Simulation summary

Formula & Symmetry & System & experiment & Method & Remark & Top optical phonon [cm-1] \\
\hline
Pb$_{4}$Se$_{2}$STe & Cm & - & - & optB88-vdW & without LO-TO splitting & 162 \\
strontium zinc oxide & R-3m & - & - & r2SCAN+D4 & without LO-TO splitting & 773 \\
cubic silicon hexaboride & - & - & - & PET-OMat-S (machine-learned potential) & without LO-TO splitting & 1270 \\
Sc$_{3}$B$_{4}$ & Immm & - & - & GGA-PBEsol & without LO-TO splitting & 790 \\
LaSc3GaN5 & R3m & - & - & GGA-PBEsol & without LO-TO splitting & 608 \\
MgInCu$_{3}$Ag & R3m & - & - & GGA-PBEsol & without LO-TO splitting & 297 \\
Bi4SOSe2Cl4 & #8 & - & - & r2SCAN+D3(BJ) & without LO-TO splitting & 466 \\
NbTa$_{2}$Mo$_{3}$ & Cmm2 & - & - & GGA-PBEsol & without LO-TO splitting & 256 \\
Pd3Cu & Pmm2 & - & - & PET-OMAD-S (machine-learned potential) & without LO-TO splitting & 237 \\
LaRh$_{2}$Si$_{2}$C & I4/mmm & - & - & MACE-MPA-0 (machine-learned potential) & without LO-TO splitting & 923 \\
B2 CoFe & Pm-3m & -2.4% biaxial strain in the (110) plane & - & HISS & without LO-TO splitting & 322 \\
La$_{2}$ScGa$_{2}$ & Immm & - & - & HSE & without LO-TO splitting & 203 \\
Ti3NiRh2 & P4/mmm & - & - & PET-OMat-S (machine-learned potential) & without LO-TO splitting & 258 \\
SrZrGe$_{2}$O$_{7}$ & C2 & - & - & SevenNet-l3i5 (machine-learned potential) & without LO-TO splitting & 818 \\
SnHfSi$_{2}$O$_{8}$ & C2/m & - & - & GGA-PBEsol & without LO-TO splitting & 847 \\
CsAuF6 & R-3m & +0.5% biaxial strain in the (0001) plane & unstrained CsAuF6 (R-3): highest zone-centre phonon 640 cm⁻¹ (powder, infrared absorption) & PET-MAD-S 1.6 (machine-learned potential) & without LO-TO splitting & 614 \\